At the GGA-PBEsol level, FeCoB2 [Pmn21] shows a density of states N(E) averaged over approximately EF ± 0.2 eV of 0.612 states/eV per atom, a spin polarization near EF of -66.64 % and a max. atomic spin moment ms of 1.233 Bohr magnetons.

At the HSE06+D3(BJ) level, rhombohedral lanthanum aluminum oxide [R3̄c, rhombohedral] (+2% uniaxial strain parallel to [0001]) shows a calculated minimum direct band gap of 5.537 eV. In experiments on unstrained LaAlO3 (R-3c), the band gap is 5.6 eV (single crystal, optical measurement).

According to PET-OMat-S (machine-learned potential), silver iron oxide (AgFeO₂) [Cmcm, orthorhombic] (+2% uniaxial strain parallel to [100]) has a cell volume per atom of 13.0 Å³/atom. When unstrained AgFeO2 (R-3m) is measured, the volume is 12.39 Å³/atom (diffraction).

According to HSE06@PBE, Ge₄SnTe₅ [Cm, monoclinic] (+1.2% equibiaxial strain in (001)) (remark: doubtful: the step to a band edge, which was taken from another method's bands, may not hold here) has a calculated band-gap energy of 0.78 eV.

According to PET-OMat-S (machine-learned potential), Rb6PAs [P-6m2] has a VRH shear modulus G of 3.93 GPa, a VRH Young's modulus of 10.51 GPa, a single-crystal elastic constant C11 of 15.97 GPa, a single-crystal elastic constant C12 of 11.40 GPa, a single-crystal elastic constant C13 of 4.45 GPa and a single-crystal elastic constant C33 of 24.48 GPa.

At the GFN1-xTB (tight binding) level, CNTi₄ [I4̄m2, tetragonal] (+1% uniaxial strain parallel to [100]) shows a cell volume per atom of 12.5 Å³/atom.

According to GGA-PBE, LaTaO4 [Cmc21] (-1.5% biaxial strain in the (001) plane) (remark: doubtful) has an electron effective mass m* of 1.31 m₀.

At the GGA-PBE level, a 2D sheet of S₄Se₂W₃ (+1.5% uniaxial strain along the shortest lattice vector) (remark: doubtful) shows an IP of 5.18 eV.

At the PET-OMat-S (machine-learned potential) level, GeNiPtSi [Pm, monoclinic] shows a lowest zone-center optical phonon frequency (negative if imaginary) of 62.63 cm-1.

According to GGA-PBEsol, sodium aluminium hydride (NaAlH₄) [P4₂/nmc, tetragonal] has an E_form of -0.07 eV per atom. As measured, NaAlH4 (I41/a) has a formation enthalpy of -27 kcal/mol (298 K, crystalline).

According to MACE-MPA-0 (machine-learned potential), Rh2Co4CuAl7 [Amm2] has a lowest zone-center optical phonon frequency (negative if imaginary) of 54.99 cm-1.

According to AM05, bcc elemental iron has a density of states N(E) averaged over approximately EF ± 0.2 eV of 0.935 states/eV per atom, an average vF of 4.140 10⁵ m/s, a spin polarization near EF of 46.20 %, a VRH shear modulus G of 99.42 GPa, a VRH Young's modulus of 258.1 GPa and a single-crystal elastic constant C11 of 308.4 GPa. As measured, Fe (Im-3m) has a shear modulus of 81.6 GPa (bcc), a Young's modulus of 210 GPa (α, 293 K) and a C11 of 237 GPa (α, single crystal).